Calculated properties

tetragonal potassium tetrafluoridobromate(III) (I4/mcm); r2SCAN+D3(BJ); computed lowest direct bandgap: 3.804 eV
Sn3C2Ge (I-4m2), +0.75% uniaxial strain along [110]; RPBE; strain energy per atom: 0.276 meV per atom; uniaxial stress (+ tensile, − compressive): 0.703 GPa
trigonal HgBiS$_2$ (P3m1), using the InBiS$_2$ cell parameters; rev-vdW-DF2; average DOS within approximately ±0.2 eV of the Fermi level: 0.558 states/eV per atom; Fermi velocity averaged over the Fermi surface: 2.779 10⁵ m/s
BaGa2As2 (P21/c), at 3 GPa; HSE03 (remark: doubtful: the k-points may have missed a band edge, or a crossing of bands); computed electronic band gap: 1.63 eV
InGaAl2Sb4 (Cm); PET-MAD-S 1.6 (machine-learned potential); lowest zone-center optical phonon frequency (negative if imaginary): 39.27 1/cm
trigonal Ba$_2$SrSn$_3$O$_9$ (P$\bar{3}$m1), using the Ba$_2$SrTi$_3$O$_9$ cell parameters; WC; direction-averaged hole mass m$_h$ (harmonic mean): 0.945 m₀
wurtzite mercury(II) telluride (P6$_3$mc), using the CdTe cell parameters; PBE; mean NN distance: 2.865 Å; mean bond length between the Hg site and its 4 nearest neighbours: 2.867 Å
cubic Cd$_2$SnSiO$_6$ (Fm$\bar{3}$m); MACE-MPA-0 (machine-learned potential); lowest zone-center optical phonon frequency (negative if imaginary): -275.4 1/cm
monoclinic AuSb$_4$ (C2/c); r2SCAN; average DOS within approximately ±0.2 eV of the Fermi level: 0.463 states/eV per atom
chalcopyrite cadmium tin diarsenide (I$\bar{4}$2d); PBEsol; lattice parameter a: 6.108 Å; cell parameter along the c axis: 12.02 Å; calculated density: 5.644 g/cc; mean NN distance: 2.628 Å; shortest Sn nearest-neighbor distance: 2.626 Å; vs lab value: a = 6.092 Å (chalcopyrite, X-ray diffraction), density 5.72 g/cm³ (chalcopyrite)
cubic AgCdSb (F$\bar{4}$3m); PET-OMat-S (machine-learned potential); V/N: 24.8 Å³ per atom
orthorhombic Cd$_2$MgZnS$_4$ (P222$_1$); MACE-MPA-0 (machine-learned potential); K$_0$: 56 GPa
tetragonal Sc$_2$TaVO$_8$ (I$\bar{4}$), (001) in-plane biaxial strain of +1.5%; PET-MAD-S 1.6 (machine-learned potential); V/N: 10.9 Å³ per atom
stishovite (silicon(IV) oxide) (P4$_2$/mnm), under uniaxial strain of +1.5% in the [100] direction; PBEsol; lowest zone-center optical phonon frequency (negative if imaginary): 221.6 1/cm; mean electronic dielectric constant ε$_∞$: 3.472; vs lab value: unstrained SiO2 (phase not stated): electronic permittivity 2.37
rhombohedral BaSrF$_2$Cl$_2$ (R$\bar{3}$m); vdW-DF-C09 (remark: doubtful); direction-averaged hole mass m$_h$ (harmonic mean): 3.711 m₀
In5GaSe5S (P3m1), -1.5% uniaxial strain along [1-100]; PBEsol+D3; strain energy per atom: 1.282 meV per atom; uniaxial stress (+ tensile, − compressive): -0.921 GPa
trigonal PbReSe$_4$ (P3m1), under 1.5 GPa pressure; rev-vdW-DF2; average DOS within approximately ±0.2 eV of the Fermi level: 0.763 states/eV per atom; spin polarization around the Fermi energy: 15.27 %; largest single-site spin moment (m$_{max}$): 0.683 μ_B
monoclinic Fe$_3$CoPt$_4$ (C2/m), under uniaxial strain of +1% in the [001] direction; PBEsol; net magnetization: 1.54 μB per atom
orthorhombic OsPSb (Pmn2$_1$); BLYP; average electron effective mass: 0.65 m₀
MnFeCo4Ni2 (P3m1), -2% biaxial strain in the (0001) plane; PBEsol; net magnetization: 1.03 μB per atom
orthorhombic nickel monosilicide (Pmmn), (001) in-plane biaxial strain of +2.4%; PET-OMAD-S (machine-learned potential); strain energy per atom: 11.85 meV per atom; direction-averaged in-plane stress σ$_{ip}$ (positive for tension): 6.794 GPa
orthorhombic BaCaZr$_2$O$_6$ (Amm2); PBEsol; average electron effective mass: 0.73 m₀
PbCdSSe (R3m); PBEsol; direction-averaged hole mass m$_h$ (harmonic mean): 0.415 m₀
wurtzite gallium monoarsenide (P6$_3$mc), uniaxial ε_[0001] = +1.5%, ε$_⊥$ = 0; GW (G₀W₀@PBE); computed lowest direct bandgap: 0.973 eV; vs lab value: unstrained GaAs (zincblende, F-43m): band gap 1.42 eV (300 K, spectroscopic ellipsometry)